crystal; space group; system; method; remark; result; experiment
FeZr2; I4/mcm; +3.38% [001]/[110] shear strain; MS2; -; "electronic density of states near the Fermi level (within about 0.2 eV) 0.813 states/eV per atom; strain energy per atom 1.991 meV/atom; shear stress 1.143 GPa"; -
SnNbPb2O6; P4/mmm; -; DFT-r2SCAN; doubtful: it includes the strain energy of another functional's geometry; formation energy -1.86 eV atom⁻¹; -
TiAl2CaO6; P4/mmm; -; SCAN; -; hole eff. mass (directional harmonic avg.) 0.634 m₀; -
NaAgO; F-43m; -; DFT-PBEsol; -; "unit-cell parameter a 5.585 angstrom; ρ 5.599 g/cc; average distance from each atom to its closest neighbor 2.418 angstrom; shortest Na nearest-neighbour distance 2.418 angstrom; longest Na bond length in the first coordination shell 2.418 angstrom"; -
C15 Laves phase BaPd2; Fd-3m; +1.6% biaxial strain in the (001) plane; RPBE; doubtful; electronic density of states near the Fermi level (within about 0.2 eV) 0.254 states/eV per atom; -
GaFeCs2S4; C2; -; DFT-PBE; -; largest atomic spin magnetic moment 3.350 μB; -
HfPbBi2O6; Pmm2; -; DFT-PBEsol; -; theoretical band gap 0.73 eV; -
Nb3Sr2BaO9; P4/mmm; biaxially strained by -2.25% in the (001) plane; PET-MAD-S 1.6 (machine-learned potential); -; "strain energy per atom 17.67 meV/atom; ⟨σ∥⟩ (tension positive) -9.927 GPa"; -
KAuS; Cmcm; -2.4% uniaxial strain along [001]; AM05; -; cell volume per atom 28.4 Å3/atom; unstrained KAuS (Cmcm): volume 26.89 Å³/atom (diffraction)
NbRuPb2O6; P4/mmm; -; SevenNet-0 (machine-learned potential); -; minimum optical phonon frequency ω_min at the Γ point (imaginary modes negative) -118.2 cm⁻¹; -
Ti2SrBaO6; P4/mmm; +4.5% [110]/[001] shear strain; DFT-r2SCAN; doubtful: the result may have an error that comes from the set-up or the analysis; average electron effective mass 0.63 m₀; -
NbScPTe2; R3m; -; optB88-vdW; -; cell volume per atom 24.0 Å3/atom; -
Ni2Fe2O; Cmmm; under uniaxial strain of +0.75% in the [001] direction; DFT-PBEsol; -; theoretical band gap 0.00 eV; -
GaPdLiF6; P-31c; -; MS2; -; theoretical band gap 0.00 eV; -
BaNCTeCl; P2_1/m; -; DFT-PBE; -; "shortest C nearest-neighbour distance 1.184 angstrom; longest C bond length in the first coordination shell 1.184 angstrom"; -
ordered HfS1.5Se0.5; P3m1; -; MACE-MPA-0 (machine-learned potential); doubtful: it includes the strain energy of another functional's geometry; formation energy -1.33 eV atom⁻¹; -
Pb3SSe2; C2/m; -; DFT-PBEsol; doubtful: it relaxed to a cell whose proportions differ from the given one's by over 8%; theoretical band gap 0.16 eV; -
TiSiO4; P321; -; MS2; -; average electron effective mass 2.44 m₀; -
FeLi2Te2; P-4m2; biaxially strained by -1% in the (001) plane; DFT-PBE; not the ground state; net magnetic moment μ 0.80 μ_B/atom; -
1T-SnSe2; P-3m1; -; r2SCAN+D3(BJ); -; theoretical minimum direct energy gap 1.204 eV; smallest direct gap 1.62 eV (optical measurement)
ordered MnP0.5As0.5; Pmn2_1; biaxially strained by +3% in the (001) plane; DFT-PBEsol; -; cell volume per atom 13.0 Å3/atom; -
zinc-blende SiGe; F-43m; -; TPSS; -; cell volume per atom 21.8 Å3/atom; -
α-cristobalite GeO2; P4_12_12; +1% strain along [110], no Poisson relaxation; SevenNet-0 (machine-learned potential); -; "strain energy per atom 0.162 meV/atom; uniaxial stress σ (positive in tension) 0.334 GPa"; -
Cs2BaSnI6; P4/m; +1% biaxial strain in the (001) plane, other dimensions held; HSE06@PBE; -; theoretical minimum direct energy gap 2.224 eV; -